Simulation summary

Task: estimate the RPBE result for orthorhombic CsPbBr3.
Answer: cell volume per atom 45.2 Å^3/atom
When CsPbBr3 (Pnma) is measured, the volume is 39.83 Å³/atom (diffraction).

Task: estimate the DFT-HSE06 result for Heusler Ni2HfSn.
Answer: characteristic Debye temperature Θ 318 K
In the lab, it shows a Debye temperature of 280 K (calorimetric, low-temperature specific heat).

Q: What does BLYP give for full-Heusler Ni2NbGa?
A: The ΔEf is -0.27 eV/atom.

Q: What does HSE06+D3 give for PbAlO(BO3) [Pnma]?
A: The cell volume per atom is 11.3 Å^3/atom.
Experimentally, it has a volume of 11.33 Å³/atom (diffraction).